## wurtzite InAs [P63mc], -0.8% uniaxial strain along [0001]
PBEsol results
lowest optical phonon frequency at Γ (imaginary shown as negative): 37.15 cm^-1

## rock-salt TiN [Fm-3m], +0.5% biaxial strain in the (001) plane
GFN1-xTB (tight binding) results
E<sub>strain</sub>: 0.729 meV atom⁻¹
average in-plane stress (tensile positive): 1.931 GPa

## Ru2IrNi2Al5 [P4mm]
PET-OMat-S (machine-learned potential) results
bulk modulus K: 185 GPa

## AgZn3InSe5 [P1], on the lattice of AgZn3InS5
PBEsol results
remark: doubtful
direction-averaged n(0): 2.870

## tetragonal Al<sub>4</sub>NiAg<sub>3</sub> [#123]
r²SCAN results
density of states within about 0.2 eV of the Fermi energy: 0.295 states/eV per atom

## KNa5H4F2 [Cmmm]
r2SCAN+D4 results
m<sub>e</sub>*: 1.06 m_e

## CdZnSnSe4 [I-4], -1% biaxial strain in the (001) plane
PBEsol results
remark: doubtful
total (electronic + ionic) dielectric constant: 12

## orthorhombic Zn<sub>4</sub>HgS<sub>3</sub>Te<sub>2</sub> [#44]
r²SCAN results
E<sub>f</sub>: -0.6 eV atom⁻¹

## tetragonal NiCu<sub>2</sub>Mo [#123]
HSE06 results
remark: doubtful: a missing or small moment may come from starting with too little spin, or none; without LO-TO splitting
highest optical phonon frequency at Γ: 244 cm^-1

## rhombohedral potassium metatantalate [#148]
PBEsol results
remark: without LO-TO splitting
highest optical phonon frequency at Γ: 775 cm^-1
experiment: KTaO3 (cubic perovskite, Pm-3m): highest zone-centre phonon = 838 cm⁻¹ (295 K, infrared reflectance)

## monoclinic CdRbClBr<sub>2</sub> [#11], biaxially strained by +0.75% in the (001) plane
PBEsol results
total (electronic + ionic) dielectric constant: 9

## hexagonal AuPtCa<sub>2</sub>P<sub>2</sub> [#187], biaxially strained by +1.5% in the (001) plane
SevenNet-0 (machine-learned potential) results
remark: without LO-TO splitting
highest optical phonon frequency at Γ: 301 cm^-1

## triclinic SnKS<sub>3</sub> [#2], biaxially strained by -1.5% in the (001) plane
r²SCAN results
atomic volume: 28 Å3/atom

## tetragonal Zr<sub>2</sub>Si<sub>2</sub>TeSe [#99], +2% biaxial (110) strain at constant perpendicular cell length
mBEEF results
remark: doubtful: it relaxed to a cell whose proportions differ from the given one's by over 8%
density of states within about 0.2 eV of the Fermi energy: 0.233 states/eV per atom
E<sub>strain</sub>: 4.642 meV atom⁻¹
average in-plane stress (tensile positive): 1.749 GPa

## monoclinic Fe<sub>2</sub>Ca<sub>2</sub>Ge<sub>2</sub>C [#12]
r²SCAN results
density of states within about 0.2 eV of the Fermi energy: 0.428 states/eV per atom

## NaRbKAs [F-43m]
PBEsol results
lowest optical phonon frequency at Γ (imaginary shown as negative): -27.84 cm^-1

## LaNi2Ag3 [P6/mmm]
PBEsol results
C<sub>33</sub>: 196.6 GPa
C<sub>44</sub>: 47.54 GPa
polarization-averaged intraband plasma energy: 3.505 eV
unscreened plasma energy in the basal plane: 3.191 eV
c-axis Drude plasma frequency: 4.060 eV
direction-averaged resistivity scaling figure of merit (ρ<sub>0λ</sub>): 21.53 10⁻¹⁶ Ω m²

## orthorhombic magnesium metasilicate perovskite
r²SCAN results
lowest optical phonon frequency at Γ (imaginary shown as negative): 180.5 cm^-1
average electronic part of the relative permittivity: 3.183
direction-averaged n(0): 1.784
experiment: refractive index = 1.724 (orthorhombic perovskite, single crystal, at 589 nm, middle principal value); MgSiO3 (Pbca): electronic permittivity = 2.76 (along a, 60 K, polarised infrared reflectance)

## AlTe [R-3m], +1.5% biaxial strain in the (0001) plane
HSE06+D3(BJ) results
computed minimum direct band gap: 1.838 eV

## monoclinic Ge<sub>4</sub>Si<sub>3</sub>C [#6]
r²SCAN results
density of states within about 0.2 eV of the Fermi energy: 0.098 states/eV per atom

## trigonal Sr<sub>3</sub>Se<sub>2</sub>Te [#164]
HSE06 results
computed E<sub>g</sub>: 2.6 eV

## Pb2AlNbO6 [I4/m]
PBEsol results
D<sub>calc</sub>: 8.741 g/cm3
mean NN distance: 2.094 Å
a-axis length: 5.532 Å
c-axis length: 7.825 Å
average nearest-neighbor distance at the 12-coordinate Pb site: 2.767 Å

## hexagonal Cu<sub>2</sub>TaAg [#187]
PBEsol results
lowest optical phonon frequency at Γ (imaginary shown as negative): 56.69 cm^-1
phonon-limited basal-plane resistivity at room temperature: 21.34 μΩ-cm
c-axis electron-phonon resistivity at room temperature: 36.31 μΩ-cm
electron-phonon coupling constant λ: 0.823
conduction-electron mean free path at room temperature: 4.607 nm

## monoclinic Al<sub>2</sub>AsPSe<sub>8</sub> [#5]
r2SCAN+D3(BJ) results
remark: doubtful: it relaxed to a cell whose proportions differ from the given one's by over 8%
lowest optical phonon frequency at Γ (imaginary shown as negative): 50.54 cm^-1
average electronic part of the relative permittivity: 6.024
direction-averaged n(0): 2.454